{"formula": "defect chalcopyrite cadmium indium telluride", "xc": "DFT-LDA", "density [g/cm³]": 6.155, "mean distance to the nearest neighbour [Å]": 2.772, "lattice constant a [Å]": 6.130, "lattice constant c [Å]": 12.24, "mean distance from the Cd site to its 4 nearest neighbours [Å]": 2.777, "measured": "density = 5.88 g/cm³ (tetragonal), a = 6.205, c = 12.401 Å (X-ray diffraction)"}